DFT-PBE run on intermetallic RhCo (Imma) (remark: doubtful) finished: computed band gap = 0.0 eV
PBE0@PBE run on Mo₂S₄SeTeW, 2D form, under an in-plane biaxial strain of -3% finished: computed band gap = 2.5 eV
LDA (VWN) run on cobalt iridium silicide (CoIr₂Si₆) (I4/mmm) finished: computed band gap = 0.0 eV
PBE+D3(BJ) run on Pt2SSe2Te, sheet finished: computed band gap = 0.2 eV
PW91 run on hafnium zirconium titanium oxide (HfZr₂TiO₈) (P4̄m2) finished: computed band gap = 2.3 eV
PBEsol+D3 run on Ca₂Cl₂O₂Zn (I4/mmm), at p = 5 GPa finished: computed band gap = 2.0 eV
DFT-PBE run on nickel monosilicide (P6₃/mmc), initial structure: NiAs type finished: computed band gap = 0.0 eV; vs measured: NiSi (Pnma): band gap = 0 eV (a metal, no gap)
PBE+D3(BJ) run on trigonal Se (P3221), at 1.5 GPa finished: computed band gap = 0.3 eV; vs measured: Se (hexagonal, P3121) at ambient pressure: band gap = 1.74 eV (300 K)
LAK run on Ge₂SSe₃Sn₂ (Pm), shear strain of +1.5% between the [001] and [100] directions finished: computed band gap = 1.2 eV
DFT-PBEsol run on ScCu2InO4 (C2/m), +3% biaxial strain in the (010) plane finished: computed band gap = 0.9 eV
revTPSS run on intermetallic Co₃Ni₄Ag (P2/m) finished: computed band gap = 0.0 eV
HSE06@PBE run on Ca3P4 (Fdd2) finished: computed band gap = 1.6 eV
DFT (LDA) run on AlB₇P₈ (Pmm2) finished: computed band gap = 0.0 eV
B3LYP run on tetragonal perovskite lead titanate, (001) in-plane biaxial strain of +1% finished: computed band gap = 3.2 eV
DFT-r2SCAN run on Bi₂GeTe₄ (R3m) finished: computed band gap = 0.5 eV; vs measured: Bi2GeTe4 (R-3m): band gap = 0.23 eV
GLLB-SC run on AlBN2 (P3m1) finished: computed band gap = 6.2 eV